Calculated properties

Task: estimate the PET-OMat-S+D3(BJ) (machine-learned potential) result for defect chalcopyrite ZnGa2Se4 (space group I-4) (+2% biaxial strain in the (001) plane).
Answer: energy relative to the unstrained cell 3.453 meV/atom and mean in-plane stress, positive in tension 1.116 GPa

Task: estimate the PET-OMAD-S (machine-learned potential) result for SnSiGe2 (space group Pm) (+1% uniaxial strain along [001]).
Answer: volume 25 Å³ per atom

Q: What does r²SCAN+D3(BJ)-ATM give for ordered Ta₀.₅Nb₀.₅N (space group No. 187) (+3% biaxial strain in the (11-20) plane)?
A: The lowest optical phonon at the zone centre (negative if imaginary) is 142.3 cm⁻¹.

Task: estimate the GFN1-xTB (tight binding) result for an ultrathin sheet of ordered WSe₁.₅S₀.₅ (+2% biaxial strain in its plane).
Answer: mean electron mass 0.41 electron masses

Q: What does PET-MAD-S 1.6 (machine-learned potential) give for InAl3N4 (space group P3m1) (-2% biaxial strain in the (0001) plane)?
A: The energy relative to the unstrained cell is 11.62 meV/atom and the mean in-plane stress, positive in tension is -8.224 GPa.

Q: What does DFT-PBEsol give for In₄SbBi₃ (space group No. 38) (-1.6% uniaxial strain along [010])?
A: The density of states within about 0.2 eV of the Fermi level is 0.274 states/eV per atom, the energy relative to the unstrained cell is 0.574 meV/atom and the uniaxial stress, positive in tension is -0.347 GPa.

Q: What does DFT-PBEsol give for Ge₃HfO₈ (space group No. 71) (-0.75% uniaxial strain along [010])?
A: The lattice constant a is 5.985 Å, the lattice constant b is 6.297 Å, the lattice constant c is 6.483 Å, the density is 7.128 g/cm³, the mean distance to the nearest neighbour is 1.909 Å and the shortest distance from O to its first shell of neighbours is 1.877 Å.

Experimentally, TiCu (P4/mmm) has a volume of 14.08 Å³/atom (diffraction).
Q: What does DFT-PBE give for B2 TiCu?
A: The volume is 15 Å³ per atom.

In experiments on unstrained CdS (P63mc), the electron mass is 0.21 m_e (average weighted mass).
Task: estimate the DFT-PBEsol result for wurtzite CdS (space group No. 186) (-1.2% biaxial strain in the (11-20) plane).
Answer: mean electron mass 0.12 electron masses

Task: estimate the DFT (LDA) result for TiMo (space group Cmmm).
Answer: density 7.968 g/cm³, mean distance to the nearest neighbour 2.606 Å, lattice constant a 3.103 Å, lattice constant b 4.612 Å, lattice constant c 4.188 Å and shortest distance from Mo to another atom 2.606 Å

Task: estimate the PET-MAD-S 1.6 (machine-learned potential) result for Zn₂PbP₂ (space group No. 115) (remark: without LO-TO splitting).
Answer: top optical phonon 260 cm⁻¹

Experiment gives AlFe3 (phase not stated) an ordered moment of 1.46 μB (for Fe, Fe_A site, simple-cubic sublattice, neutron diffraction).
Task: estimate the DFT-r2SCAN result for L12 AlFe3 (space group Pm-3m).
Answer: density of states within about 0.2 eV of the Fermi level 0.387 states/eV per atom, mean Fermi velocity 3.645 10⁵ m/s, spin polarisation near the Fermi level -43.33 % and largest spin moment on one atom 2.535 μB

Q: What does DFT-r2SCAN give for MgZnHfSnO₆ (space group No. 146) (-1.2% uniaxial strain along [0001])?
A: The lattice constant a is 5.264 Å, the lattice constant c is 14.06 Å, the density is 7.131 g/cm³, the mean distance to the nearest neighbour is 2.014 Å, the shortest distance from Mg to its first shell of neighbours is 2.024 Å and the longest distance from Mg to its first shell of neighbours is 2.178 Å.

Task: estimate the PBE0@PBE result for bayerite H3AlO3 (space group P21/c).
Answer: calculated band gap 8.2 eV

Task: estimate the WC result for BaCuSeF (space group No. 129).
Answer: volume 20 Å³ per atom

Q: What does DFT-PBEsol give for TiMoP (space group No. 31) (+2.4% biaxial strain in the (001) plane)?
A: The volume is 14 Å³ per atom.

Q: What does PBE+D3(BJ) give for InCu₇O₄ (space group No. 12)?
A: The calculated band gap is 0.4 eV.

Task: estimate the DFT-PBE result for a sheet of CoNiO4.
Answer: density of states within about 0.2 eV of the Fermi level 0.419 states/eV per atom, spin polarisation near the Fermi level -94.21 % and largest spin moment on one atom 0.757 μB

Q: What does RPBE give for Hf₃Ti₃PtAl₂ (space group No. 38)?
A: The calculated band gap is 0.0 eV.

Q: What does optB88-vdW give for Cu₂CdSiO₄ (space group No. 164)?
A: The density of states within about 0.2 eV of the Fermi level is 0.418 states/eV per atom.

Task: estimate the MACE-MPA-0 (machine-learned potential) result for Sn2GeSi (space group P-4m2) (+1% biaxial strain in the (001) plane) (remark: without LO-TO splitting).
Answer: top optical phonon 292 cm⁻¹

Q: What does DFT-PBEsol give for ordered Cd₀.₂₅Zn₀.₇₅Te (space group No. 156) (+2.4% biaxial strain in the (0001) plane) (remark: without LO-TO splitting)?
A: The top optical phonon is 189 cm⁻¹.

Measurements on Ni (Fm-3m) find an ordered moment of 0.6 μB (for Ni, reduced to saturation at 0 K).
Q: What does DFT-r2SCAN give for Ni (spins ferromagnetic)?
A: The density of states within about 0.4 eV of the Fermi level is 1.287 states/eV per atom, the spin polarisation near the Fermi level is -78.14 % and the largest spin moment on one atom is 0.748 μB.

Q: What does DFT-r2SCAN give for Pb₃STe₂ (space group No. 139) (-0.8% biaxial strain in the (001) plane)?
A: The lattice constant a is 4.478 Å, the lattice constant c is 19.05 Å, the density is 7.902 g/cm³, the mean distance to the nearest neighbour is 3.065 Å, the shortest distance from S to its first shell of neighbours is 2.957 Å and the longest distance from S to its first shell of neighbours is 3.166 Å.

Task: estimate the DFT-PBE result for TiTaNb5Ru7 (space group Amm2).
Answer: volume 16 Å³ per atom

Measurements on WMoS4 (alloy, P63/mmc) find a band gap of 1.4 eV (photoluminescence at ambient conditions).
Task: estimate the WC result for WMoS4 (space group P-3m1).
Answer: calculated band gap 0.8 eV

Task: estimate the DFT-r2SCAN result for Y₂HfGeO₇ (space group No. 8) (remark: doubtful: it includes the strain energy of another functional's geometry).
Answer: energy of formation -3.4 eV per atom

Q: What does DFT-r2SCAN give for VGeSi (space group No. 43) (-0.75% uniaxial strain along [100])?
A: The lattice constant a is 4.605 Å, the lattice constant b is 8.501 Å, the lattice constant c is 8.231 Å, the density is 6.253 g/cm³, the mean distance to the nearest neighbour is 2.499 Å and the shortest distance from Ge to its first shell of neighbours is 2.488 Å.

Task: estimate the DFT-r2SCAN result for a sheet of TiSSe (on the lattice of HfSSe).
Answer: calculated band gap 0.5 eV

Q: What does DFT-PBEsol give for La₂CoZrO₆ (space group No. 123)?
A: The net moment is 0.0 μB per atom.

Q: What does RPBE give for LaScTiBiO₆ (space group No. 6) (at 2 GPa) (remark: doubtful)?
A: The density of states within about 0.2 eV of the Fermi level is 0.043 states/eV per atom.

Q: What does MACE-MPA-0 (machine-learned potential) give for Sn₂Ge₅Si₅ (space group No. 156) (+2% uniaxial strain along [11-20])?
A: The volume is 24 Å³ per atom.